Formula	Symmetry	Method	Volume [Å³ per atom]	experimental value
tetragonal zirconium germanate	I41/a, No. 88	DFT-HSE06	10.4	volume 10.41 Å³/atom (diffraction)
LiFeCl4	I-4	DFT (LDA)	22.1	-
orthorhombic Ga5Co2La	Immm, No. 71	SOGGA	16.2	-
tetragonal Ni4Ir3	I4/mmm, No. 139	DFT-r2SCAN	12.2	-
MgSiPAs	Cc	DFT-r2SCAN	22.1	-
tetragonal ordered ZnS0.8Te0.2	I-4, No. 82	DFT-PBEsol	20.7	-
orthorhombic ordered Ta0.25Nb0.75Pt2	Immm, No. 71	PET-OMat-S (machine-learned potential)	16.5	-
WAu3	Fm-3m	DFT-PBEsol	16.8	-
monoclinic Sr2SbSnP	P21/m, No. 11	DFT-HSE06	33.6	-
hexagonal Cd12GdLa3	P-6m2, No. 187	MACE-MPA-0 (machine-learned potential)	26.5	-
orthorhombic Zn3BeS4	Fmm2, No. 42	DFT-HSE06	18.3	-
cubic Mg6Si2N	Fm-3m, No. 225	PET-OMat-S (machine-learned potential)	17.1	-
monoclinic Zr5Se2S2	C2/m, No. 12	MACE-MPA-0 (machine-learned potential)	21.3	-
monoclinic Ni3PtCr	C2/m, No. 12	DFT-PBEsol	11.5	-
FeCoPt6Ni6	Cm	EAM (force field)	12.6	-
ScYAsBi	R3m	DFT-HSE06	25.6	-
triclinic SnHgAgLiS3Te	P1, No. 1	SG4	24.9	-
Na	Im-3m	DFT-PBEsol	36.3	volume 39.49 Å³/atom (293 K, diffraction)
tetragonal Rh5Y4Ca	P4/mmm, No. 123	SevenNet-0 (machine-learned potential)	20.5	-
rhombohedral K3Cs3Te2SSe3	R3, No. 146	DFT-HSE06	43.2	-
Hf2Ti4PdSb	Pm	DFT-r2SCAN	18.1	-
trigonal Nb2CN	P3m1, No. 156	DFT-r2SCAN	11.2	-
tetragonal ordered Cd0.4Zn0.6Se	I-4m2, No. 119	DFT-PBEsol	24.5	-
hexagonal InAgSr	P-62m, No. 189	PET-OMAD-S (machine-learned potential)	26.1	-